Computed values

LDA predicts that Na₂RbS₃SbSe [Cm, no. 8] has a computed direct gap E_g,dir of 1.909 eV.

r2SCAN+D3(BJ)-ATM predicts that KNa₂ZnH₅ (potassium sodium zinc hydride) [Immm, no. 71] has a computed direct gap E_g,dir of 2.332 eV.

HSE predicts that calcium wolframate (CaWO₄) [I4₁/a, no. 88] has a computed direct gap E_g,dir of 5.829 eV.

r²SCAN predicts that NaLi₂AgI₄ (sodium lithium silver iodide) [I4̄2m, no. 121] (uniaxially strained by -1.5% along [110]) has a computed direct gap E_g,dir of 3.661 eV.

r²SCAN gives Rb₂LiScF₆ (rubidium lithium scandium fluoride) [Fm3̄m, no. 225] a computed direct gap E_g,dir of 7.512 eV.

HSE predicts that AlAs₂Ga₃Sb₂ [Fmm2, no. 42] has a computed direct gap E_g,dir of 0.826 eV, a hole effective mass m_h* harmonically averaged over directions of 0.127 m_e, a G_VRH of 39.34 GPa, a Hill-averaged Young's modulus of 97.43 GPa, a Poisson's ratio from the Hill-averaged bulk and shear moduli of 0.238 and a Vickers hardness (empirical model) of 5.941 GPa.

HSE gives CGaOY [R3̄m, no. 166] a computed direct gap E_g,dir of 2.585 eV.

AM05 predicts that MgCdZnS₃ (magnesium cadmium zinc sulfide) [P1, no. 1] (same cell size and shape as MgCdZnSe₃) has a computed direct gap E_g,dir of 1.774 eV.

SCAN+rVV10 predicts that CsMgP [P4/nmm] has a computed direct gap E_g,dir of 1.589 eV.

GW (G₀W₀@PBEsol) predicts that α-silver gallate [R3̄m, no. 166] (+6.75% [11̄00]/[112̄0] shear strain) has a computed direct gap E_g,dir of 2.992 eV. In experiments on unstrained AgGaO2 (β, Pna21), the band gap is 2.1 eV.

HSE gives MgZn4Se4Te [Imm2] a computed direct gap E_g,dir of 2.161 eV.

HSE predicts that zinc-blende AlP [F-43m] (+1.5% biaxial strain in the (111) plane) has a computed direct gap E_g,dir of 3.807 eV. Measurements on unstrained AlP (F-43m) find a smallest direct gap of 3.62 eV (experimental value from Madelung's handbook).

HSE gives Cs2SiS3 [C2/m] a computed direct gap E_g,dir of 4.074 eV.

HISS predicts that TiIrBi [F-43m] (at 2 GPa) has a computed direct gap E_g,dir of 1.837 eV.

TASK gives SiN2 [Pa-3] a computed direct gap E_g,dir of 6.844 eV.

MGGAC predicts that MgTiN2 [R-3m] (+2% biaxial strain in the (0001) plane) has a computed direct gap E_g,dir of 1.968 eV.

HLE17 predicts that chalcopyrite beryllium silicon nitride (under 10 GPa) has a computed direct gap E_g,dir of 4.720 eV.

MVS gives SeS [P1] (+3% biaxial strain in the (010) plane) a computed direct gap E_g,dir of 2.232 eV.

r2SCAN+rVV10 predicts that Mo₂Se₂Te₄W [P6̄m2, no. 187] (ε_biax = -4.5% in the (0001) plane) has a computed direct gap E_g,dir of 1.028 eV.

DD-RSH-CAM gives FrK₂F₃ (francium potassium fluoride) [P3̄m1, no. 164] a computed direct gap E_g,dir of 11.02 eV.

revPBE0 gives Ba₂KO₅Sb [Immm, no. 71] (same cell size and shape as KBa₂BiO₅) a computed direct gap E_g,dir of 4.544 eV.

r²SCAN gives the Sr-Mg-Bi compound SrMg₂Bi₂ [I4/mmm, no. 139] (ε_biax = -2% in the (001) plane) a computed direct gap E_g,dir of 0.700 eV.

r2SCANh predicts that ordered Ga₀.₅Al₀.₅N [P4̄m2, no. 115] (under biaxial strain of +1.6% in the (001) plane, other dimensions fixed) has a computed direct gap E_g,dir of 3.752 eV.

r²SCAN gives In4S2Te3Se [P1] (+2% biaxial strain in the (010) plane, other dimensions held) a computed direct gap E_g,dir of 1.386 eV.